Formula; Space group; Case; lab value; Theory; Remark; Result
hafnium oxide; P42/nmc; (100) facet, 12.4 Å thick film; -; DFT-PBEsol; -; ionisation energy 5.44 eV
trirutile MgBi2O6; -; -; -; LAK; doubtful: it includes the strain energy of another functional's geometry; enthalpy of formation -1.43 eV per atom
ScInSi2O7; C2; Zn_In, 1 in every 4 substituted; -; DFT-r2SCAN; -; "lattice parameter a 6.551 Å; lattice parameter b 8.559 Å; lattice constant c 4.709 Å; average of the 6 shortest interatomic distances from the doping site 2.157 Å; ΔV_atom/V_atom -0.641 %"
wurtzite boron phosphide; P63mc; (11-20) facet, 8.0 Å thick film; bulk BP (F-43m): band gap 2.0 eV (300 K); PBE+D4; -; theoretical energy band gap 1.15 eV
CoPtSi2; Pmc21; (010) facet, 5.9 Å thick film; -; DFT-PBE; -; near-Fermi-level density of states (DOS, window half-width ≈ 0.2 eV) 0.466 states/eV per atom
titanium monoxide; Pm-3m; -; -; GFN1-xTB (tight binding); -; near-Fermi-level density of states (DOS, window half-width ≈ 0.4 eV) 1.513 states/eV per atom
Ni2AuInBi; P3m1; (11-20) surface, 4.4 Å film; -; DFT-PBEsol; -; near-Fermi-level density of states (DOS, window half-width ≈ 0.2 eV) 0.687 states/eV per atom
C; I41/amd; B substituting for C, under -1% of biaxial strain in the (001) plane, 1 in 32; -; MACE-MPA-0 (machine-learned potential); -; energy of substitution 1.00 eV
CdAl2HfO6; P-3m1; (11-20) surface, 6.8 Å film; -; HSE06@PBE; -; theoretical smallest direct gap 3.756 eV
rutile-type ruthenium dioxide; -; (001) facet, 4.6 Å thick film; RuO2 (P42/mnm): work function 5 eV; DFT-PBEsol; -; work function Φ 4.46 eV
NaCl-type magnesium selenide; -; (001) facet, 10.9 Å thick film; -; HSE06@PBE; -; CBM depth below vacuum 2.99 eV
InAlPAs; Pmm2; Te_P, 1 in every 8 substituted; -; DFT-PBEsol; -; "lattice parameter a 4.086 Å; lattice parameter b 4.099 Å; lattice constant c 5.856 Å; average of the 4 shortest interatomic distances from the doping site 2.784 Å; ΔV_atom/V_atom 2.239 %"
ordered Hf0.6Zr0.4Se2; P-3m1; Sb_Se (site 1 of 5), 1 in every 30 substituted; -; PET-OMat-S+D3(BJ) (machine-learned potential); -; energy of substitution 2.53 eV
HgB2CSi; Pmn21; -; -; DFT-PBEsol; -; near-Fermi-level density of states (DOS, window half-width ≈ 0.4 eV) 0.120 states/eV per atom
copper(II) selenide; P4/nmm; neutral V_Se, supercell size: 32 atoms, chemical potential limit: Se-rich; -; PET-OMat-S (machine-learned potential); doubtful: it includes the strain energy of another functional's geometry; energy of formation 1.01 eV
HfZr2N3; P-3m1; -; -; PET-OMat-S (machine-learned potential); -; B_0 241 GPa
NaTiAsCl; R3m; -; -; DFT-PBE; -; theoretical energy band gap 0.00 eV
TiP-type ZrAs; P63/mmc; P substituting for As (site 1 of 2), 25% P; -; DFT-PBE; -; "lattice parameter a 3.792 Å; lattice constant c 12.89 Å; average of the 6 shortest interatomic distances from the doping site 2.598 Å; ΔV_atom/V_atom -2.706 %"
bismuth phosphide; R3m; (11-20) facet, 6.1 Å thick film; -; PET-OMAD-S (machine-learned potential); -; surface energy γ 0.75 J/m2
zinc-blende GaSb; F-43m; (110) surface, 17.1 Å film; -; DFT-PBE; doubtful: it includes the strain energy of another functional's geometry; surface energy γ 0.44 J/m2
cobalt; Fm-3m; (110) facet, 7.3 Å thick film; Co (Fm-3m): mean surface energy 2.282 J/m² (high temperature, near melting point); EAM (force field); -; surface energy γ 2.59 J/m2
Sc2O3; P-3m1; (0001) surface, 11.1 Å film; -; DFT-PBE; -; surface energy γ 0.42 J/m2
WMoS2Se2; Cm; 2D sheet, 2-layer stack; -; PBE+D3(BJ); doubtful; CBM depth below vacuum 3.94 eV
In2GaAlO6; P-6m2; neutral In_i, cell size N_atoms = 30; -; PBE+D3(BJ); -; "theoretical maximum gap around the Fermi energy 1.996 eV; theoretical HOMO-LUMO gap 0.000 eV"